Calculated properties

Calculations on GaAl2AsSe3 (space group Cm) (gap: HSE06, wavelength: 589, thickness: 500) with HSE06 (with r²SCAN's spin-orbit coupling added) yield a calculated band gap including spin-orbit coupling of 1.73 eV and a calculated E_g^dir − E_g (with SOC) of 0.20 eV.
Calculations on CuAlSeS (space group Pmm2) (temperature: 300, carriers: holes, doping: 19) with r²SCAN's bands with HSE06's correction to the gap (with spin-orbit coupling) yield a calculated band gap including spin-orbit coupling of 2.19 eV.
In experiments on MoSeS (Janus 1H monolayer, P3m1), the optical gap is 1.75 eV (monolayer, 77 K, photoluminescence). With derived from HSE06+D3 and from r²SCAN's bands fitted to HSE06's (with spin-orbit coupling), we obtain for MoSeS (space group #160) (temperature: 300, bands: hse06, carriers: holes, doping: 19) a calculated band gap including spin-orbit coupling of 1.09 eV.
With derived from HSE06 and from r²SCAN's bands fitted to HSE06's (with spin-orbit coupling), we obtain for Al₂ZnAs₄ (space group #4) (temperature: 300, bands: hse06, carriers: holes, doping: 19) a calculated band gap including spin-orbit coupling of 1.77 eV.
Calculations on TaTiInO₆ (space group #102) (temperature: 300, bands: hse06, carriers: holes, doping: 19) with derived from HSE06 and from r²SCAN's bands fitted to HSE06's (with spin-orbit coupling) yield a calculated band gap including spin-orbit coupling of 3.90 eV.
With r²SCAN's bands with HSE06's correction to the gap (with spin-orbit coupling), we obtain for Ca₃TeBr₄ (space group #164) (temperature: 300, carriers: holes, doping: 19) a calculated band gap including spin-orbit coupling of 3.16 eV.
With derived from HSE06 and from r²SCAN's bands with HSE06's correction to the gap (with spin-orbit coupling), we obtain for BeHgGeSe₄ (space group #82) a calculated band gap including spin-orbit coupling of 1.63 eV.
Calculations on TaSn₂AlO₆ (space group #146) (temperature: 300, carriers: holes, doping: 19) with r²SCAN's bands with HSE06's correction to the gap (with spin-orbit coupling) yield a calculated band gap including spin-orbit coupling of 3.36 eV.
Calculations on Hg₇As₆O₁₈ (space group #155) with hybrid DFT (HSE06) yield a calculated band gap including spin-orbit coupling of 0.81 eV.
Calculations on LiAgS (space group F-43m) (temperature: 300, carriers: holes, doping: 19) with derived from HSE06 and from r²SCAN's bands with HSE06's correction to the gap (with spin-orbit coupling) yield a calculated band gap including spin-orbit coupling of 1.49 eV.
With derived from HSE06 and from r²SCAN's bands fitted to HSE06's (with spin-orbit coupling), we obtain for NbNaO₂ (space group #194) (temperature: 300, bands: hse06, carriers: holes, doping: 19) a calculated band gap including spin-orbit coupling of 2.26 eV.
With r²SCAN's bands with HSE06's correction to the gap (with spin-orbit coupling), we obtain for Al₄Ga₂O₉ (space group #165) (temperature: 300, carriers: holes, doping: 19) a calculated band gap including spin-orbit coupling of 6.60 eV.